When ordered W$_{0.75}$Mo$_{0.25}$ (No. 221) is calculated with r²SCAN, the volume is 16.1 Å³ per atom.
When Ir$_{2}$P (No. 225) is calculated with GGA-PBEsol, the elastic stiffness c44 is 51.88 GPa, the Poisson's ratio ν$_{H}$ in the Hill approximation is 0.349, the longitudinal sound velocity v$_{l}$ (polycrystalline) is 5.222 km s⁻¹, the isotropic aggregate V$_{S}$ is 2.516 km s⁻¹ and the elastic-constant Debye temperature T$_{D}$ is 348.4 K.
Experimentally, NaBr (Fm-3m) has a band gap of 7.7 eV (single crystal). We ran GW (G0W0@LDA) on NaCl-type NaBr and found that its theoretical minimum vertical band gap is 6.573 eV.
When TiHfCO (P4/mmm) (on the lattice of TiHfCN) is calculated with GGA-PBEsol, the mean nearest-neighbour (NN) spacing is 2.200 Å and the mean bond length between the O site and its 6 nearest neighbours is 2.208 Å.
When NbB2 (P6/mmm) at ambient pressure is measured, the Debye temperature is 720 K (300 K). When AlB2-type NbB2 (P6/mmm) (at 4 GPa) is calculated with PET-OMAD-S (machine-learned potential), the elastic stiffness c44 is 230.4 GPa, the Poisson's ratio ν$_{H}$ in the Hill approximation is 0.200, the longitudinal sound velocity v$_{l}$ (polycrystalline) is 8.578 km s⁻¹, the isotropic aggregate V$_{S}$ is 5.255 km s⁻¹ and the elastic-constant Debye temperature T$_{D}$ is 831.4 K.
We ran GGA-PBE on zinc-blende BP (F-43m) (+0.75% biaxial strain in the (110) plane) and found that its hole effective mass (harmonic mean over directions) is 0.282 m_0, its strain energy per atom is 1.427 meV per atom and its average in-plane normal stress (+ tensile, − compressive) is 3.127 GPa.
When CaS (Fm-3m) is measured, the volume is 23.03 Å³/atom (diffraction). We ran r²SCAN on rock-salt CaS (No. 225) and found that its volume is 23.2 Å³ per atom.
In experiments on YAu (Pm-3m), the volume is 22.54 Å³/atom (diffraction). When B2 YAu (No. 221) is calculated with GGA-PBE, the volume is 22.8 Å³ per atom.
We ran SevenNet-0 (machine-learned potential) on PtCuAl$_{3}$ (No. 156) and found that its Voigt–Reuss–Hill shear modulus is 27.36 GPa, its VRH Young's modulus is 76.51 GPa, its elastic stiffness c11 is 166.5 GPa, its elastic stiffness c12 is 107.5 GPa, its elastic stiffness c13 is 94.22 GPa and its elastic stiffness c33 is 205.4 GPa.
We ran mBJ on NaNCO (R3m) (+1.5% biaxial strain in the (0001) plane) and found that its effective mass of electrons is 0.71 m_0.
In experiments on AlSb (F-43m) at ambient pressure, the highest zone-centre phonon is 319 cm⁻¹ (infrared reststrahlen reflectivity). We ran GGA-PBEsol on B3 AlSb (at 6 GPa) (remark: without LO-TO splitting) and found that its highest phonon wavenumber at q = 0 (without LO–TO splitting) is 346 cm-1.
When L12-ordered Pt$_{3}$Cu is calculated with GGA-PBEsol, the ρ is 18.99 g/cm3, the mean nearest-neighbour (NN) spacing is 2.717 Å, the lattice parameter along the a axis is 3.842 Å and the mean bond length between the Pt site and its 12 nearest neighbours is 2.717 Å.